First-principles data

r2SCAN gives Sb2S2Te in I4/mmm a volume of 25.7 A^3/atom.
r2SCAN gives Cs4PtO4 in C2/m (-1.5% biaxial strain in the (001) plane) a volume of 23.9 A^3/atom.
LDA gives Ga5PAs4 in Imm2 a calculated smallest direct gap of 0.680 eV. Experimentally, GaP0.2As0.8 (alloy, F-43m) has a band gap of 1.67 eV (polycrystal, 1e+17 carriers per cm³, 300 K, direct, electroreflectance).
HSE06+D3 gives CSe2 (carbon diselenide) in P4_2/mnm (at 4 GPa) a volume of 23.5 A^3/atom.
rSCAN predicts that Cu7Ge in Fm-3m has a volume of 11.9 A^3/atom.
MACE-MPA-0 (machine-learned potential) gives Bi2PS2 in C2/m a lowest ω_opt(Γ) (< 0 if imaginary) of 32.85 cm^-1.
MACE-MPA-0 (machine-learned potential) gives Sc4PdNi3 in R-3m a G_VRH of 42.10 GPa, a polycrystalline Young's modulus (Hill) of 111.6 GPa, a C11 of 160.5 GPa, a C12 of 78.12 GPa, a C13 of 80.88 GPa and a C33 of 160.1 GPa.
HSE06 predicts that SrPbMgH6 in P3m1 (on the lattice of BaSrMgH6) has a bulk modulus K of 21 GPa.
PBEsol predicts that Ge3Sn3C4 in R3m has a DOS within ~0.2 eV of E_F of 0.248 states/eV per atom.
vdW-DF3-opt1 predicts that Hf4Ru5In in P4/mmm has a DOS within ~0.2 eV of E_F of 0.236 states/eV per atom.
HSE06 gives Ba6MgAu in I4/mmm a C33 of 19.60 GPa, a C44 of 8.29 GPa, a Poisson's ratio (Voigt–Reuss–Hill average) of 0.225, a longitudinal sound velocity v_l (polycrystalline) of 2.312 km s⁻¹, a speed of sound (shear waves, polycrystal) of 1.377 km s⁻¹ and a Debye temperature Θ_D from the average sound velocity of 121.9 K.
r²SCAN-L gives Sn3S2Se2Te2 in P-3m1 (P3m1 order with 17% unlike pairs) (remark: doubtful: it includes the strain energy of another functional's geometry) an energy measured from that of the P3m1 ordering with an unlike-pair fraction of 33% of 0.034 meV atom⁻¹.
HSE06 predicts that La4Li4SiGe3 in C2 has a DOS within ~0.4 eV of E_F of 0.502 states/eV per atom.
PBEsol gives Cs2MnF6 (cesium hexafluoromanganate(IV)) in P-3m1 a largest local spin magnetic moment μ_spin of 2.696 μB, a magnetocrystalline anisotropy energy E_MCA (positive favors an easy axis) of 0.008 meV atom⁻¹, a magnetocrystalline anisotropy constant K (K > 0 for an easy axis) of 0.074 MJ/m³ and an orbital moment m_orb of the most strongly magnetic element of -0.025 μB.
r2SCAN predicts that In2GaAlO6 in Cm (+1% biaxial strain in the (010) plane, other dimensions held) has a total energy per atom referenced to zero strain of 2.069 meV atom⁻¹ and a mean in-plane stress (negative in compression) of 3.268 GPa.
r²SCANh gives wurtzite-stannite copper zinc silicon selenide a calculated electronic band gap of 1.61 eV. Experiment gives it a band gap of 2.35 eV (roughly, a direct gap, at room temperature, by electrolyte electroreflectance, on a single crystal).
SevenNet-l3i5+D3(BJ) (machine-learned potential) gives C2H8CdI2N4Te2 in P2_1/c an E_f of -0.27 eV per atom.
PBEsol gives Pb4ZnSeTe4 in R3m a conduction-band effective mass of 0.50 m_e.
AM05 gives Hg3ZnSTe3 in R3m a calculated electronic band gap of 0.00 eV.
PBEsol0 predicts that Rb2PdH6 in Fm-3m (-1% biaxial strain in the (001) plane) has a calculated electronic band gap of 5.13 eV.
r²SCAN+D3(BJ) gives Bi2S3 (bismuth sulfide) in P2_1/c an average distance from the Bi site to its 3 nearest neighbors of 2.701 Å.
MEAM (force field) gives D024 TiPt3 in P6_3/mmc (-2% biaxial strain in the (0001) plane) a volume of 15.0 A^3/atom. Experimentally, unstrained TiPt3 (P-3m1) has a volume of 14.61 Å³/atom (diffraction).
HSE06 predicts that Au2GaSn2 in Cmc2_1 (+2.4% uniaxial strain along [010]) has a DOS within ~0.2 eV of E_F of 0.217 states/eV per atom, a total energy per atom referenced to zero strain of 3.222 meV atom⁻¹ and a uniaxial stress (+ tensile, − compressive) of 1.790 GPa.
PBEsol predicts that MnFe2Al in P4/mmm (on the lattice of MnFe2Ga) has an average nearest-neighbor distance of 2.507 Å and an average distance from the Al site to its 12 nearest neighbors of 2.538 Å.
M06 predicts that Cd7HgSeTe7 in Pmm2 has a calculated smallest direct gap of 1.464 eV.
TPSS predicts that alpha-PbO2-type tin dioxide has a calculated electronic band gap of 1.57 eV. When SnO2 (Pbcn) is measured, the band gap is 3.74 eV (film, optical transmission).
PBEsol gives beta-lithium orthotantalate a conduction-band effective mass of 1.49 m_e.
PBE+U predicts that Gd5Pb3C in P-6c2 has a largest local spin magnetic moment μ_spin of 7.110 μB.
PBEsol predicts that Fe2CoAlC in P4/mmm (at 6 GPa) has a volume of 9.9 A^3/atom.
PBEsol predicts that RuCo3Ni3 in R3m has a magnetic moment per atom of 0.88 Bohr magnetons per atom.
HSE12 gives VAu5As in P4/mmm (on the lattice of VPd5As) (remark: doubtful: the cell isn't fully relaxed) a magnetic moment per atom of 0.46 Bohr magnetons per atom.
HSE06 predicts that HfZr2TiN4 in Pmmm has a DOS within ~0.4 eV of E_F of 0.292 states/eV per atom.